First-principles data

Li$_{2}$LuAlO$_{4}$ (I-42m) | the learned potential PET-MAD, at its own relaxed structure and not DFT's | V$_{0}$ (MLIP-relaxed structure) 10.15 A^3/atom | ML-potential energy of formation for structures optimised with the same potential -2.992 eV/atom | MLIP energy above competing phases (MLIP-relaxed structures) 92 meV per atom
Ca$_{3}$Fe$_{5}$O$_{12}$ (Pm) | the learned potential PET-OMATPES, at its own relaxed structure and not DFT's | V$_{0}$ (MLIP-relaxed structure) 10.45 A^3/atom | ML-potential energy of formation for structures optimised with the same potential -2.030 eV/atom | MLIP energy above competing phases (MLIP-relaxed structures) 39 meV per atom
Mn$_{3}$Cr$_{2}$O$_{8}$ (C2/m) | the learned potential PET-OMATPES, at its own relaxed structure and not DFT's | V$_{0}$ (MLIP-relaxed structure) 10.47 A^3/atom | ML-potential energy of formation for structures optimised with the same potential -2.177 eV/atom | MLIP energy above competing phases (MLIP-relaxed structures) 51 meV per atom
BiBO$_{3}$ (R-3) | the learned potential PET-MAD, at its own relaxed structure and not DFT's | V$_{0}$ (MLIP-relaxed structure) 12.61 A^3/atom | ML-potential energy of formation for structures optimised with the same potential -1.855 eV/atom | MLIP energy above competing phases (MLIP-relaxed structures) 141 meV per atom; vs experiment: BiBO3 (P21/c): volume = 13.07 Å³/atom (diffraction)
Mn$_{2}$AlOsO$_{6}$ (R3) | the learned potential PET-OMATPES, at its own relaxed structure and not DFT's | V$_{0}$ (MLIP-relaxed structure) 10.53 A^3/atom | ML-potential energy of formation for structures optimised with the same potential -2.010 eV/atom | MLIP energy above competing phases (MLIP-relaxed structures) 97 meV per atom
KAu$_{5}$S$_{4}$ (I4/m) | the learned potential PET-MAD, at its own relaxed structure and not DFT's | V$_{0}$ (MLIP-relaxed structure) 28.50 A^3/atom | ML-potential energy of formation for structures optimised with the same potential -0.273 eV/atom | MLIP energy above competing phases (MLIP-relaxed structures) 69 meV per atom
K$_{3}$AcI$_{6}$ (C2) | the learned potential PET-MAD, at its own relaxed structure and not DFT's | V$_{0}$ (MLIP-relaxed structure) 51.35 A^3/atom | ML-potential energy of formation for structures optimised with the same potential -1.692 eV/atom | MLIP energy above competing phases (MLIP-relaxed structures) 43 meV per atom
Hg$_{2}$V$_{3}$F$_{12}$ (R-3m) | the learned potential PET-OMATPES, at its own relaxed structure and not DFT's | V$_{0}$ (MLIP-relaxed structure) 25.86 A^3/atom | ML-potential energy of formation for structures optimised with the same potential -2.727 eV/atom | MLIP energy above competing phases (MLIP-relaxed structures) 21 meV per atom
La$_{8}$Tc$_{3}$I$_{4}$ (R-3m) | the learned potential PET-MAD, at its own relaxed structure and not DFT's | V$_{0}$ (MLIP-relaxed structure) 32.95 A^3/atom | ML-potential energy of formation for structures optimised with the same potential -0.651 eV/atom | MLIP energy above competing phases (MLIP-relaxed structures) 85 meV per atom
LiPdTe (P4/nmm) | the learned potential PET-MAD, at its own relaxed structure and not DFT's | V$_{0}$ (MLIP-relaxed structure) 19.37 A^3/atom | ML-potential energy of formation for structures optimised with the same potential -0.729 eV/atom | MLIP energy above competing phases (MLIP-relaxed structures) 50 meV per atom
ScCrNbO$_{7}$ (R3) | the learned potential PET-OMATPES, at its own relaxed structure and not DFT's | V$_{0}$ (MLIP-relaxed structure) 19.72 A^3/atom | ML-potential energy of formation for structures optimised with the same potential -2.550 eV/atom | MLIP energy above competing phases (MLIP-relaxed structures) 65 meV per atom
CePd6As (Fm-3m) | the learned potential PET-OMATPES, at its own relaxed structure and not DFT's | V$_{0}$ (MLIP-relaxed structure) 16.48 A^3/atom | ML-potential energy of formation for structures optimised with the same potential -0.452 eV/atom | MLIP energy above competing phases (MLIP-relaxed structures) 157 meV per atom
KTaS3 (P63mc) | the learned potential PET-MAD, at its own relaxed structure and not DFT's | V$_{0}$ (MLIP-relaxed structure) 25.28 A^3/atom | ML-potential energy of formation for structures optimised with the same potential -1.289 eV/atom | MLIP energy above competing phases (MLIP-relaxed structures) 26 meV per atom
MnNi2N (P4/nmm) | the learned potential PET-OMATPES, at its own relaxed structure and not DFT's | V$_{0}$ (MLIP-relaxed structure) 10.11 A^3/atom | ML-potential energy of formation for structures optimised with the same potential -0.220 eV/atom | MLIP energy above competing phases (MLIP-relaxed structures) 77 meV per atom
Tl$_{3}$Co$_{4}$F$_{13}$ (I4/mmm) | the learned potential PET-OMATPES, at its own relaxed structure and not DFT's | V$_{0}$ (MLIP-relaxed structure) 13.05 A^3/atom | ML-potential energy of formation for structures optimised with the same potential -2.071 eV/atom | MLIP energy above competing phases (MLIP-relaxed structures) 93 meV per atom
RhIn$_{4}$ (Im-3m) | the learned potential PET-MAD, at its own relaxed structure and not DFT's | V$_{0}$ (MLIP-relaxed structure) 23.95 A^3/atom | ML-potential energy of formation for structures optimised with the same potential -0.229 eV/atom | MLIP energy above competing phases (MLIP-relaxed structures) 88 meV per atom
Gd$_{8}$C$_{8}$Br$_{3}$ (Pmm2) | the learned potential PET-OMATPES, at its own relaxed structure and not DFT's | V$_{0}$ (MLIP-relaxed structure) 20.28 A^3/atom | ML-potential energy of formation for structures optimised with the same potential -0.790 eV/atom | MLIP energy above competing phases (MLIP-relaxed structures) 43 meV per atom
Be$_{2}$AlC$_{2}$ (P-3m1) | the learned potential PET-MAD, at its own relaxed structure and not DFT's | V$_{0}$ (MLIP-relaxed structure) 7.83 A^3/atom | ML-potential energy of formation for structures optimised with the same potential 0.046 eV/atom | MLIP energy above competing phases (MLIP-relaxed structures) 288 meV per atom
NaFeAs (Pnma) | the learned potential PET-OMATPES, at its own relaxed structure and not DFT's | V$_{0}$ (MLIP-relaxed structure) 18.06 A^3/atom | ML-potential energy of formation for structures optimised with the same potential -0.241 eV/atom | MLIP energy above competing phases (MLIP-relaxed structures) 114 meV per atom
BaGaSiN$_{3}$ (Cc) | the learned potential PET-MAD, at its own relaxed structure and not DFT's | V$_{0}$ (MLIP-relaxed structure) 13.08 A^3/atom | ML-potential energy of formation for structures optimised with the same potential -1.074 eV/atom | MLIP energy above competing phases (MLIP-relaxed structures) 61 meV per atom
Sr$_{3}$V$_{2}$Re$_{2}$O$_{12}$ (P4/mmm) | the learned potential PET-OMATPES, at its own relaxed structure and not DFT's | V$_{0}$ (MLIP-relaxed structure) 12.09 A^3/atom | ML-potential energy of formation for structures optimised with the same potential -2.551 eV/atom | MLIP energy above competing phases (MLIP-relaxed structures) 31 meV per atom
Li3Be2Sc2F13 (P3) | the learned potential PET-MAD, at its own relaxed structure and not DFT's | V$_{0}$ (MLIP-relaxed structure) 12.68 A^3/atom | ML-potential energy of formation for structures optimised with the same potential -3.673 eV/atom | MLIP energy above competing phases (MLIP-relaxed structures) 60 meV per atom
Ca$_{4}$CoO$_{5}$ (R-3m) | the learned potential PET-OMATPES, at its own relaxed structure and not DFT's | V$_{0}$ (MLIP-relaxed structure) 12.85 A^3/atom | ML-potential energy of formation for structures optimised with the same potential -2.741 eV/atom | MLIP energy above competing phases (MLIP-relaxed structures) 55 meV per atom
NiSc$_{2}$GaO$_{6}$ (P-6m2) | the learned potential PET-OMATPES, at its own relaxed structure and not DFT's | V$_{0}$ (MLIP-relaxed structure) 10.85 A^3/atom | ML-potential energy of formation for structures optimised with the same potential -2.641 eV/atom | MLIP energy above competing phases (MLIP-relaxed structures) 62 meV per atom
BaSrPtAs (P4/nmm) | the learned potential PET-MAD, at its own relaxed structure and not DFT's | V$_{0}$ (MLIP-relaxed structure) 28.02 A^3/atom | ML-potential energy of formation for structures optimised with the same potential -0.958 eV/atom | MLIP energy above competing phases (MLIP-relaxed structures) 266 meV per atom
Rb$_{2}$Sc$_{9}$Se$_{9}$ (I4/mmm) | the learned potential PET-MAD, at its own relaxed structure and not DFT's | V$_{0}$ (MLIP-relaxed structure) 24.48 A^3/atom | ML-potential energy of formation for structures optimised with the same potential -1.596 eV/atom | MLIP energy above competing phases (MLIP-relaxed structures) 78 meV per atom
La$_{2}$Pt$_{4}$Be$_{3}$Si (Ibam) | the learned potential PET-MAD, at its own relaxed structure and not DFT's | V$_{0}$ (MLIP-relaxed structure) 17.28 A^3/atom | ML-potential energy of formation for structures optimised with the same potential -0.942 eV/atom | MLIP energy above competing phases (MLIP-relaxed structures) 71 meV per atom
Sr$_{3}$Ru$_{4}$O$_{13}$ (I4/mmm) | the learned potential PET-MAD, at its own relaxed structure and not DFT's | V$_{0}$ (MLIP-relaxed structure) 12.34 A^3/atom | ML-potential energy of formation for structures optimised with the same potential -1.657 eV/atom | MLIP energy above competing phases (MLIP-relaxed structures) 106 meV per atom
Ba3Fe4CrO12 (C2) | the learned potential PET-OMATPES, at its own relaxed structure and not DFT's | V$_{0}$ (MLIP-relaxed structure) 16.27 A^3/atom | ML-potential energy of formation for structures optimised with the same potential -2.194 eV/atom | MLIP energy above competing phases (MLIP-relaxed structures) 4 meV per atom
K3Cr4O12 (R3) | the learned potential PET-OMATPES, at its own relaxed structure and not DFT's | V$_{0}$ (MLIP-relaxed structure) 15.81 A^3/atom | ML-potential energy of formation for structures optimised with the same potential -2.065 eV/atom | MLIP energy above competing phases (MLIP-relaxed structures) 47 meV per atom
ScTiIr$_{2}$Ge$_{2}$ (Pnma) | the learned potential PET-MAD, at its own relaxed structure and not DFT's | V$_{0}$ (MLIP-relaxed structure) 15.94 A^3/atom | ML-potential energy of formation for structures optimised with the same potential -0.873 eV/atom | MLIP energy above competing phases (MLIP-relaxed structures) 37 meV per atom
LiMnGe$_{2}$As$_{4}$ (I-4) | the learned potential PET-OMATPES, at its own relaxed structure and not DFT's | V$_{0}$ (MLIP-relaxed structure) 23.11 A^3/atom | ML-potential energy of formation for structures optimised with the same potential -0.227 eV/atom | MLIP energy above competing phases (MLIP-relaxed structures) 74 meV per atom